Computed values

According to Boltzmann equation in r²SCAN, BaLa2O4 (Pnma) has a coherence fraction κC/(κP + κC) at 300 K from r2SCAN BTE calculations of 24.34 %, a κL anisotropy (max/min) at 300 K from the r²SCAN phonon BTE of 2.04, a lattice thermal conductivity along the least conductive direction at 300 K (BTE, r2SCAN) of 1.34 W/mK, a mean phonon Γ/ω at 300 K (r2SCAN BTE) of 5.31 % and an average lattice thermal conductivity at 300 K from the Boltzmann transport equation with r2SCAN of 1.86 W/mK.

At the Boltzmann equation in r²SCAN level, O6 Pd1 Sr4 (R-3c) shows a coherence fraction κC/(κP + κC) at 300 K from r2SCAN BTE calculations of 10.39 %, a lattice thermal conductivity anisotropy κ_max/κ_min at 300 K (r2SCAN) of 1.29, a r2SCAN phonon thermal conductivity κph in the direction of poorest heat conduction at 300 K of 3.45 W/mK, a r2SCAN average phonon linewidth-to-frequency ratio at 300 K of 1.9 % and an average lattice thermal conductivity at 300 K from the Boltzmann transport equation with r2SCAN of 3.79 W/mK.

According to Boltzmann equation in r²SCAN, In2 Se6 Zn3 (R3) has a coherence fraction κC/(κP + κC) at 300 K from r2SCAN BTE calculations of 2.12 %, a κL anisotropy (max/min) at 300 K from the r²SCAN phonon BTE of 1.05, a lattice thermal conductivity along the least conductive direction at 300 K (BTE, r2SCAN) of 4.18 W/mK, a mean phonon Γ/ω at 300 K (r2SCAN BTE) of 1.39 % and an average lattice thermal conductivity at 300 K from the Boltzmann transport equation with r2SCAN of 4.24 W/mK.

At the Boltzmann equation in r²SCAN level, Sr2CaLa2Zr3O12 (P1) shows a coherence fraction κC/(κP + κC) at 300 K from r2SCAN BTE calculations of 37.83 %, a κL anisotropy (max/min) at 300 K from the r²SCAN phonon BTE of 1.08, a lattice thermal conductivity along the least conductive direction at 300 K (BTE, r2SCAN) of 1.63 W/mK, a mean phonon Γ/ω at 300 K (r2SCAN BTE) of 5.06 % and an orientationally averaged κ_lat at 300 K from r2SCAN of 1.69 W/mK.

According to Boltzmann equation in r²SCAN+rVV10, SiTe (Cmc21) has a coherence fraction κC/(κP + κC) at 300 K from r2SCAN BTE calculations of 0.25 %, a ratio of the largest to the smallest principal lattice thermal conductivity at 300 K in r2SCAN with van der Waals interactions of 8.8, a lattice thermal conductivity along the least conductive direction at 300 K (BTE, r2SCAN) of 1.58 W/mK, a r2SCAN+vdW average phonon linewidth-to-frequency ratio at 300 K of 0.8 % and an average lattice thermal conductivity at 300 K from the Boltzmann transport equation with r2SCAN of 9.57 W/mK.

At the Boltzmann equation in r²SCAN+rVV10 level, Al2 Ca1 P2 (P6_3/mmc) shows a coherence fraction κC/(κP + κC) at 300 K from r2SCAN BTE calculations of 1.27 %, a κL anisotropy (max/min) at 300 K from the r²SCAN phonon BTE of 1.55, a lattice thermal conductivity along the least conductive direction at 300 K (BTE, r2SCAN) of 12.65 W/mK, a mean phonon Γ/ω at 300 K (r2SCAN BTE) of 0.62 % and an average lattice thermal conductivity at 300 K from the Boltzmann transport equation with r2SCAN of 17.27 W/mK.

At the Boltzmann equation in r²SCAN level, Bi1 O3 Y1 (R3c) shows a coherence fraction κC/(κP + κC) at 300 K from r2SCAN BTE calculations of 11.39 %, a κL anisotropy (max/min) at 300 K from the r²SCAN phonon BTE of 1.03, a r2SCAN phonon thermal conductivity κph in the direction of poorest heat conduction at 300 K of 3.30 W/mK, a mean phonon Γ/ω at 300 K (r2SCAN BTE) of 4.08 % and an average lattice thermal conductivity at 300 K from the Boltzmann transport equation with r2SCAN of 3.34 W/mK.

According to Boltzmann equation in r²SCAN, 14H-SiC (P3m1) has a coherence fraction κC/(κP + κC) at 300 K from r2SCAN BTE calculations of 0.52 %, a mean phonon Γ/ω at 300 K (r2SCAN BTE) of 0.14 % and an orientationally averaged κ_lat at 300 K from r2SCAN of 339.1 W/mK. Measurements on SiC (4H, P63mc) find a thermal conductivity of 4.9 W/(cm K) (300 K).

According to Boltzmann equation in r²SCAN, strontium tellurate (SrTeO4) (Pbcn) has a coherence fraction κC/(κP + κC) at 300 K from r2SCAN BTE calculations of 7.14 %, a κL anisotropy (max/min) at 300 K from the r²SCAN phonon BTE of 2.16, a lattice thermal conductivity along the least conductive direction at 300 K (BTE, r2SCAN) of 1.81 W/mK, a mean phonon Γ/ω at 300 K (r2SCAN BTE) of 1.84 %, an average lattice thermal conductivity at 300 K from the Boltzmann transport equation with r2SCAN of 3.00 W/mK and a direction-averaged κL (r2SCAN, 300 K, 50 nm grains) of 1.9 W/mK.

According to Boltzmann equation in r²SCAN, lithium metaaluminate (LiAlO2) (P4_12_12) has a coherence fraction κC/(κP + κC) at 300 K from r2SCAN BTE calculations of 3.00 %, a κL anisotropy (max/min) at 300 K from the r²SCAN phonon BTE of 1.25, a lattice thermal conductivity along the least conductive direction at 300 K (BTE, r2SCAN) of 17.24 W/mK, a mean phonon Γ/ω at 300 K (r2SCAN BTE) of 1.20 % and an orientationally averaged κ_lat at 300 K from r2SCAN of 18.7 W/mK. In experiments on it, the thermal conductivity is 13.5 W/(m K) (300 K, experimental value quoted from Ortiz et al.).

At the Boltzmann equation in r²SCAN level, Cd5 Li2 O5 (C2/m) shows a coherence fraction κC/(κP + κC) at 300 K from r2SCAN BTE calculations of 12.73 % and a r2SCAN average phonon linewidth-to-frequency ratio at 300 K of 5.6 %.

At the Boltzmann equation in r²SCAN+rVV10 level, Ba3 P4 Sn2 (P2_1/c) shows a coherence fraction κC/(κP + κC) at 300 K from r2SCAN BTE calculations of 7.99 %, a κL anisotropy (max/min) at 300 K from the r²SCAN phonon BTE of 1.48, a lattice thermal conductivity along the least conductive direction at 300 K (BTE, r2SCAN) of 2.02 W/mK, a mean phonon Γ/ω at 300 K (r2SCAN BTE) of 1.26 % and an average lattice thermal conductivity at 300 K from the Boltzmann transport equation with r2SCAN of 2.47 W/mK.

At the Boltzmann equation in r²SCAN level, chalcopyrite MgSiAs2 (I-42d) shows a coherence fraction κC/(κP + κC) at 300 K from r2SCAN BTE calculations of 0.59 %, a κL anisotropy (max/min) at 300 K from the r²SCAN phonon BTE of 1.01, a lattice thermal conductivity along the least conductive direction at 300 K (BTE, r2SCAN) of 21.06 W/mK, a r2SCAN average phonon linewidth-to-frequency ratio at 300 K of 0.5 % and an average lattice thermal conductivity at 300 K from the Boltzmann transport equation with r2SCAN of 21.16 W/mK.

According to Boltzmann equation in r²SCAN+rVV10, 1T-HfS2 (P-3m1) has a coherence fraction κC/(κP + κC) at 300 K from r2SCAN BTE calculations of 1.00 %, a lattice thermal conductivity along the least conductive direction at 300 K (BTE, r2SCAN) of 2.96 W/mK, a mean phonon Γ/ω at 300 K (r2SCAN BTE) of 2.80 % and a r²SCAN+rVV10 κl,avg at T = 300 K of 13.62 W/mK.

According to Boltzmann equation in r²SCAN+rVV10, copper tungsten selenide (Cu2WSe4) (I-42m) has a coherence fraction κC/(κP + κC) at 300 K from r2SCAN BTE calculations of 1.40 %, a κL anisotropy (max/min) at 300 K from the r²SCAN phonon BTE of 4.75, a lattice thermal conductivity along the least conductive direction at 300 K (BTE, r2SCAN) of 1.32 W/mK, a mean phonon Γ/ω at 300 K (r2SCAN BTE) of 1.07 % and a r²SCAN+rVV10 κl,avg at T = 300 K of 4.6 W/mK.

At the Boltzmann equation in r²SCAN level, Ca1 O6 Sr2 U1 (P2_1/c) shows a coherence fraction κC/(κP + κC) at 300 K from r2SCAN BTE calculations of 12.50 %, a κL anisotropy (max/min) at 300 K from the r²SCAN phonon BTE of 1.18, a lattice thermal conductivity along the least conductive direction at 300 K (BTE, r2SCAN) of 2.73 W/mK, a r2SCAN average phonon linewidth-to-frequency ratio at 300 K of 3.4 % and an orientationally averaged κ_lat at 300 K from r2SCAN of 2.96 W/mK.

At the Boltzmann equation in r²SCAN level, CaBi2O6 (P-31m) shows a coherence fraction κC/(κP + κC) at 300 K from r2SCAN BTE calculations of 3.05 %, a κL anisotropy (max/min) at 300 K from the r²SCAN phonon BTE of 2.20, a lattice thermal conductivity along the least conductive direction at 300 K (BTE, r2SCAN) of 3.73 W/mK, a mean phonon Γ/ω at 300 K (r2SCAN BTE) of 1.51 %, an average lattice thermal conductivity at 300 K from the Boltzmann transport equation with r2SCAN of 6.72 W/mK and a direction-averaged κL (r2SCAN, 300 K, 20 nm grains) of 2.78 W/mK.

At the Boltzmann equation in r²SCAN level, Ga4 In2 O9 (P-3c1) shows a coherence fraction κC/(κP + κC) at 300 K from r2SCAN BTE calculations of 10.04 %, a κL anisotropy (max/min) at 300 K from the r²SCAN phonon BTE of 1.37, a r2SCAN phonon thermal conductivity κph in the direction of poorest heat conduction at 300 K of 6.35 W/mK, a mean phonon Γ/ω at 300 K (r2SCAN BTE) of 2.33 % and an average lattice thermal conductivity at 300 K from the Boltzmann transport equation with r2SCAN of 7.13 W/mK.

According to Boltzmann equation in r²SCAN, GaTaO4 (C2/m) has a coherence fraction κC/(κP + κC) at 300 K from r2SCAN BTE calculations of 4.70 %, a κL anisotropy (max/min) at 300 K from the r²SCAN phonon BTE of 1.59, a r2SCAN phonon thermal conductivity κph in the direction of poorest heat conduction at 300 K of 7.20 W/mK, a mean phonon Γ/ω at 300 K (r2SCAN BTE) of 2.32 % and an average lattice thermal conductivity at 300 K from the Boltzmann transport equation with r2SCAN of 9.02 W/mK.

At the Boltzmann equation in r²SCAN level, Cd2 Mg1 S1 Se2 (Cmc2_1) shows a coherence fraction κC/(κP + κC) at 300 K from r2SCAN BTE calculations of 1.91 %, a κL anisotropy (max/min) at 300 K from the r²SCAN phonon BTE of 1.15, a lattice thermal conductivity along the least conductive direction at 300 K (BTE, r2SCAN) of 4.23 W/mK, a mean phonon Γ/ω at 300 K (r2SCAN BTE) of 1.53 % and an average lattice thermal conductivity at 300 K from the Boltzmann transport equation with r2SCAN of 4.59 W/mK.

According to Boltzmann equation in r²SCAN, chalcopyrite CuGaS2 (I-42d) has a coherence fraction κC/(κP + κC) at 300 K from r2SCAN BTE calculations of 1.52 %, a κL anisotropy (max/min) at 300 K from the r²SCAN phonon BTE of 1.13, a lattice thermal conductivity along the least conductive direction at 300 K (BTE, r2SCAN) of 10.58 W/mK, a mean phonon Γ/ω at 300 K (r2SCAN BTE) of 2.78 % and an average lattice thermal conductivity at 300 K from the Boltzmann transport equation with r2SCAN of 11.05 W/mK. As measured, CuGaS2 (I-42d) has a thermal conductivity of 9.3 W/(m K) (295 K).

At the Boltzmann equation in r²SCAN+rVV10 level, Cu2 Hg1 Si1 Te4 (I-42m) shows a coherence fraction κC/(κP + κC) at 300 K from r2SCAN BTE calculations of 3.25 %, a κL anisotropy (max/min) at 300 K from the r²SCAN phonon BTE of 1.30, a lattice thermal conductivity along the least conductive direction at 300 K (BTE, r2SCAN) of 2.16 W/mK, a mean phonon Γ/ω at 300 K (r2SCAN BTE) of 2.13 % and a r²SCAN+rVV10 κl,avg at T = 300 K of 2.59 W/mK.

At the Boltzmann equation in r²SCAN level, Ag1 Cu1 Hg1 S4 Sn1 (I-4) shows a coherence fraction κC/(κP + κC) at 300 K from r2SCAN BTE calculations of 10.51 % and a r2SCAN average phonon linewidth-to-frequency ratio at 300 K of 4.0 %.

At the Boltzmann equation in r²SCAN level, Li1 N2 P1 (I-42d) shows a coherence fraction κC/(κP + κC) at 300 K from r2SCAN BTE calculations of 0.93 %, a κL anisotropy (max/min) at 300 K from the r²SCAN phonon BTE of 1.11, a lattice thermal conductivity along the least conductive direction at 300 K (BTE, r2SCAN) of 42.30 W/mK, a mean phonon Γ/ω at 300 K (r2SCAN BTE) of 0.51 %, an average lattice thermal conductivity at 300 K from the Boltzmann transport equation with r2SCAN of 43.82 W/mK and a direction-averaged κL (r2SCAN, 300 K, 20 nm grains) of 11.74 W/mK.